Ag3Cu (R-3m) by PBEsol => average volume per atom 15.4 A^3/atom
SrIrRh$_{2}$Ga$_{4}$ (R-3m, no. 166) by PBEsol => average volume per atom 17.5 A^3/atom
UB2 (P6/mmm) by r2SCAN => average volume per atom 11.0 A^3/atom; vs experiment: volume 11.28 Å³/atom (diffraction)
AgGaP$_{2}$Se$_{4}$S$_{2}$ (C2, no. 5) by rev-vdW-DF2 => average volume per atom 22.8 A^3/atom
NbMoGe$_{4}$ (C2/m, no. 12) by PBEsol => average volume per atom 15.4 A^3/atom
Be$_{6}$SeS$_{5}$ (P31m, no. 157) by LDA => average volume per atom 15.5 A^3/atom
In$_{2}$AsSb (P4/nmm, no. 129) by r2SCAN+D3(BJ) => average volume per atom 26.1 A^3/atom
NaLi2TeF (P4/mmm) by PBEsol => average volume per atom 16.7 A^3/atom
AgCu$_{2}$Al (P4mm, no. 99) by SevenNet-0 (machine-learned potential) (remark: doubtful: it relaxed to a cell whose proportions differ from the given one's by over 8%) => average volume per atom 14.0 A^3/atom
Cr$_{2}$Co (I4/mmm, no. 139) by PBEsol => average volume per atom 10.8 A^3/atom
Fe5Pt4Pd (P2/m) by r2SCAN => average volume per atom 13.9 A^3/atom
CaCo$_{2}$Sb$_{2}$ (I4/mmm, no. 139) by MACE-MPA-0 (machine-learned potential) => average volume per atom 19.8 A^3/atom